Calculated properties

- Nb2MoCrN4 in P-6m2, #187: r2SCAN density 8.179 g cm⁻³, average nearest-neighbor distance 2.124 angstrom, a-axis length 2.842 angstrom, unit-cell parameter c 11.31 angstrom, mean Nb-site bond distance (CN = 6) 2.246 angstrom
- SrMoS4 in I4_1/amd, #141: HSE06 computed electronic band gap 1.84 eV
- Cd4Sn2S3Se3 in Cm, #8: BLYP (remark: doubtful: it includes the strain energy of another functional's geometry) heat of formation -0.49 eV per atom
- Be4OsGe in F-43m, #216, on the lattice of Be4FeGe: MACE-MPA-0 (machine-learned potential) arithmetic mean of the Voigt and Reuss shear moduli 149.7 GPa, Hill Young's modulus EH 393.4 GPa, c11 582.7 GPa, c12 237.7 GPa, c44 136.2 GPa, Hill-averaged Poisson ratio 0.314
- Zr2Hf2PtSe10 in P3m1, #156: r2SCAN+rVV10 heat of formation -1.34 eV per atom
- Fe3Co3Pt4 in P3m1, #156: r2SCAN+rVV10 (remark: doubtful: it includes the strain energy of another functional's geometry) heat of formation -0.02 eV per atom
- NbMo2S3Se3 in P3m1, #156, +0.5% uniaxial strain along [1-100]: r2SCAN+rVV10 average DOS within approximately ±0.2 eV of the Fermi level 0.304 states/eV per atom
- VWAl in P3m1, #156: LDA mean atomic volume 14.2 Å³ per atom
- C6H20Cl2N2O10 in C2/c, #15, at 6 GPa: rVV10 a-axis length 16.14 angstrom, lattice parameter b 6.891 angstrom, unit-cell parameter c 12.63 angstrom, density 2.042 g cm⁻³, average nearest-neighbor distance 1.161 angstrom, shortest center-to-vertex distance in the Cl coordination polyhedron 1.459 angstrom [measured: C6H20Cl2N2O10 (C2/c): a = 16.86, b = 7.266, c = 14.453 Å (single crystal, 150 K, single-crystal X-ray diffraction, on the paper's own axes)]
- La2PdAuAg4 in P1, #1: PBEsol computed electronic band gap 0.00 eV
- OsGa2 in Fddd, #70: mBEEF computed minimum direct band gap 0.964 eV
- Cu2SiSe2S in Cmc21: r2SCAN+rVV10 computed minimum direct band gap 1.312 eV